Computed values

[PBEsol] ordered Ga0.5Al0.5N (space group P3m1), -1.5% biaxial strain in the (0001) plane: lattice constant a = 3.100 Å, lattice constant c = 15.40 Å, density = 4.848 g/cm³, mean distance to the nearest neighbour = 1.898 Å, shortest distance from N to its first shell of neighbours = 1.887 Å, longest distance from N to its first shell of neighbours = 1.956 Å
[rev-vdW-DF2] Si2SbAsTe5 (space group P3m1), P3m1 order with 10% unlike pairs: volume = 27.5 Å³/atom
[PBE] MgPt (space group P213), -1.5% biaxial strain in the (001) plane, other dimensions held: mean distance to the nearest neighbour = 2.645 Å, shortest distance from Pt to its first shell of neighbours = 2.645 Å, longest distance from Pt to its first shell of neighbours = 2.755 Å
[WC] ordered Ba0.5Ca0.5SnO3 (space group P4/mmm) (remark: doubtful: it includes the strain energy of another functional's geometry): formation energy = -2.23 eV/atom
[r2SCAN] SiGe5N8 (space group Pm), +0.75% biaxial strain in the (010) plane: electron effective mass = 0.28 m_e
[PBE] HfWSbP (space group Imm2): mean Fermi velocity = 4.255 10⁵ m/s
[PBEsol] BeHgZn2Te4 (space group Pm), +4.5% biaxial strain in the (001) plane, other dimensions held: mean distance to the nearest neighbour = 2.626 Å, shortest distance from Hg to its first shell of neighbours = 2.821 Å, longest distance from Hg to its first shell of neighbours = 2.858 Å
[PBE] CuAu-ordered Ga2SbAs (space group P-4m2), +1.12% shear strain between [110] and [001]: mean distance to the nearest neighbour = 2.561 Å, shortest distance from Ga to its first shell of neighbours = 2.531 Å, longest distance from Ga to its first shell of neighbours = 2.657 Å
[PBE] cubic strontium titanate: Poisson's ratio (Hill average) = 0.236, longitudinal speed of sound in a polycrystal = 7.950 km/s, transverse speed of sound in a polycrystal = 4.674 km/s, elastic Debye temperature = 669.1 K [experimental value: Poisson's ratio 0.237, longitudinal speed of sound 8.029 km/s (perovskite, cubic, 298 K, Hill average of single-crystal constants, ultrasonic pulse), transverse speed of sound 4.77 km/s (perovskite, isotropic aggregate), Debye temperature 490 K]
[MACE-MPA-0 (machine-learned potential)] Ga5AlP5As (space group Cm): volume = 21.2 Å³/atom
[PBE] HfMoO5 (space group Pm), -3% biaxial strain in the (001) plane: longest distance from Hf to its first shell of neighbours = 2.459 Å, strain normal to the (001) plane = 2.096 %
[PBE] TiVS4 (space group P-3m1), on the lattice of TiSnS4: magnetic moment = 0.17 μB/atom
[PBEsol] ScInN2 (space group P3m1): bulk modulus = 139 GPa
[SevenNet-0 (machine-learned potential)] molybdenum: shear modulus (Hill average) = 15.97 GPa, Young's modulus (Hill average) = 46.93 GPa, elastic constant C11 = 321.0 GPa, elastic constant C12 = 217.3 GPa, elastic constant C44 = 5.19 GPa [experimental value: shear modulus 117 GPa (297 K), Young's modulus 317 GPa (bcc, 293 K), C11 462 GPa (single crystal, 300 K), C12 172 GPa (single crystal, 293 K), C44 110 GPa (single crystal, 293 K, ultrasonic)]
[rev-vdW-DF2] ZrWO5 (space group Pm), +2% biaxial strain in the (001) plane: electron effective mass = 0.71 m_e
[LDA] CSi7 (space group P-43m): bulk modulus = 114 GPa
[PBEsol] Ba3Al2Si2 (space group Immm), -0.5% biaxial strain in the (001) plane: calculated band gap = 0.00 eV
[WC] CdAuP3 (space group C2/m), -3% biaxial strain in the (010) plane (remark: doubtful: it includes the strain energy of another functional's geometry): energy relative to the unstrained cell = 14.31 meV/atom
[LDA] ordered Sn0.5Ge0.5O (space group P4mm): calculated band gap = 0.56 eV
[PBE] ordered Cd0.5Zn0.5GeO2 (space group Cm) (remark: doubtful: it includes the strain energy of another functional's geometry): formation energy = -1.07 eV/atom
[rSCAN] Pt2Ga (space group P-62m): formation energy = -0.50 eV/atom
[GFN1-xTB (tight binding)] silicon carbide (space group P3m1), at 1.5 GPa: volume = 11.2 Å³/atom [experimental value: SiC (R3m) at ambient pressure: volume 10.33 Å³/atom (diffraction)]
[PBE] ordered Zr0.5Ti1.5VN3 (space group Pmm2): density of states within about 0.4 eV of the Fermi level = 0.577 states/eV per atom
[PBE+D3(BJ)] gamma-silicon nitride (space group Fd-3m) (remark: doubtful: it includes the strain energy of another functional's geometry): energy relative to the I-43d structure = 5.29 meV/atom